Simulation summary

r2SCAN+rVV10 gives the ordered Hg$_{0.8}$Cd$_{0.2}$Se$_{0.2}$Te$_{0.8}$(11-20) surface [No. 160] (4.6 Å thick) an ionization potential (IP) of 5.29 eV.
r2SCAN gives the MgCuAl$_2$(001) surface [No. 63] (10.6 Å thick) a surface energy σ of 1.58 J/m2.
PBEsol gives MgHgSi$_2$S$_5$O [No. 1] a mean bond length at the S site for 2-fold coordination of 2.314 Å.
PBEsol gives titanium at the tantalum position (Ti$_\text{Ta}$) in magnesium ditantalate (MgTa$_2$O$_6$) [No. 136] (1/8 substitution) a theoretical max. energy gap near E$_F$ of 2.754 eV and a theoretical HOMO-LUMO gap of 0.000 eV. When MgTa2O6 (P42/mnm) is measured, the optical gap is 4.28 eV (at an unstated temperature, from the absorption edge in transmission, on a single crystal).
PBE gives the TaVP$_2$(100) surface [No. 44] (4.8 Å thick) a D(E) averaged from about 0.2 eV below to about 0.2 eV above E$_F$ of 1.080 states/eV per atom.
PBEsol gives tin at the germanium position (Sn$_\text{Ge}$) in chalcopyrite cadmium germanium diarsenide (1/8 substitution) a substitution energy E$_{sub}$ of -0.06 eV.
PBEsol gives the ordered NiGe$_{0.5}$Si$_{0.5}$(010) surface [No. 26] (5.6 Å thick) a surface energy σ of 2.19 J/m2.
PBEsol predicts that ZrNi4As2 [P42/mnm] has a lattice parameter along the a axis of 6.991 Å and a cell parameter along the c axis of 3.711 Å.
PBEsol gives the (001) face of hafnium(IV) silicate (HfSiO$_4$) [No. 14] (5.0 Å thick) an ionization potential (IP) of 6.13 eV.
r2SCAN predicts that the (311) surface of Cu [Fm-3m] (4.3 Å film) has a work function φ of 4.36 eV. In the lab, it shows a work function of 4.42 eV ((311) face).
PBE predicts that the NbWB$_2$(010) surface [No. 38] (6.4 Å thick) has a D(E) averaged from about 0.2 eV below to about 0.2 eV above E$_F$ of 0.479 states/eV per atom.
LDA gives the CoCuAl$_2$(110) surface [No. 123] (6.1 Å thick) (remark: doubtful) a total magnetic moment per atom of 0.00 μ_B/atom.
PBEsol gives ordered ZnS$_{0.2}$Se$_{0.4}$Te$_{0.4}$ [No. 160] a volume of 23.9 A^3/atom.
r2SCAN+D3(BJ) predicts that ordered Sb$_2$S$_{1.5}$TeSe$_{0.5}$ [No. 6] has a harmonic mean of the directional hole effective masses of 0.625 mₑ and a mixing energy relative to Sb$_4$S$_3$Se$_3$ and Sb$_4$S$_3$Te$_3$ in the P21/m structure of 4.625 meV per atom.
HSE06@PBE predicts that a freestanding sheet of ordered W$_{0.5}$Mo$_{0.5}$O$_3$ [No. 26] (thickness of 2 layers) (remark: doubtful) has a CBM depth below vacuum of 7.73 eV.
LDA predicts that sulfur at the carbon position (S$_\text{C}$) in Hf$_2$CSn MAX phase (1/8 substitution) (remark: doubtful) has a D(E) averaged from about 0.4 eV below to about 0.4 eV above E$_F$ of 0.316 states/eV per atom.
rev-vdW-DF2 predicts that the PdTeSe(11-20) surface [No. 156] (9.8 Å thick) has a D(E) averaged from about 0.2 eV below to about 0.2 eV above E$_F$ of 0.347 states/eV per atom.
PBE+D3(BJ) gives a neutral missing antimony atom (v$_\text{Sb}$) (site 1 of 3) in Bi$_3$Sb$_3$Te$_4$Se$_2$ [No. 156] (supercell size: 36 atoms) an average outward displacement of the defect's nearest neighbors of 0.082 Å and a largest displacement magnitude among host-lattice atoms of 0.220 Å.
PBEsol gives the ThCr2Si2-type SrCo$_2$P$_2$(101) surface (3.5 Å thick) an average distance from each atom to its closest neighbor of 2.315 Å, a height difference between the highest and lowest nuclei in the film of 2.404 Å and a shortest interatomic distance d$_{min}$ of 2.128 Å.
rev-vdW-DF2 gives a sheet of WMoTe4 [Pmma] (1 layer) a CBM effective mass of 0.45 mₑ.
PBEsol predicts that the PbSnSe$_2$(100) surface [No. 129] (4.3 Å thick) (remark: doubtful: it includes the strain energy of another functional's geometry) has a surface energy σ of 0.32 J/m2.
r2SCAN+D3(BJ) predicts that the (110) surface of AgSe [F-43m] (10.5 Å film) has a D(E) averaged from about 0.2 eV below to about 0.2 eV above E$_F$ of 0.834 states/eV per atom.
LDA gives Li substituting for Cu (next to 8 Al and 3 Co) in CoNiCu2Al6 [P3m1] (1 in 6) (remark: doubtful: it includes the strain energy of another functional's geometry) a substitution energy E$_{sub}$ of 0.61 eV.
r2SCAN gives indium at the tantalum position (In$_\text{Ta}$) in TaWS$_2$Se$_2$ [No. 187] (1/4 substitution) a D(E) averaged from about 0.4 eV below to about 0.4 eV above E$_F$ of 0.218 states/eV per atom.
r2SCAN gives a neutral antimony self-interstitial (Sb$_\text{i}$) in GaBSb$_2$ [No. 115] (32-atom simulation cell, with respect to the elemental phases) a ΔE$_f$ of 3.20 eV.
PBEsol gives aluminum at the germanium position (Al$_\text{Ge}$) in TiSi2-type titanium digermanide (1/24 substitution) a lattice parameter along the a axis of 4.985 Å, a b-axis lattice constant of 8.520 Å, a cell parameter along the c axis of 8.760 Å, a doped-site bond distance d$_{avg}$, averaged over the 10 nearest neighbours of 2.764 Å and a volume change per atom of 0.140 %.
PBE predicts that S substituting for N in NbN [I41md] (1 in 18) has a substitution energy E$_{sub}$ of 2.24 eV.
LDA gives a freestanding sheet of MoSTe (remark: doubtful) a CBM depth below vacuum of 3.51 eV.
rev-vdW-DF2 gives HfTiSi2C4 [P3m1] a theoretical direct gap E$_g$,dir of 1.029 eV.
PBEsol predicts that PbSn$_4$Se$_5$ [No. 139] has a theoretical HOMO-LUMO gap of 0.039 eV.
PBEsol predicts that ordered Au$_2$PbAs$_{1.5}$Sb$_{0.5}$ [No. 8] has a mean bond length at the As site for 4-fold coordination of 2.446 Å.
PBE predicts that a neutral missing lithium atom (v$_\text{Li}$) (site 1 of 2) in Li$_2$Co$_3$NbO$_8$ [No. 186] (28-atom simulation cell, with respect to the elemental phases) has a ΔE$_f$ of 3.82 eV.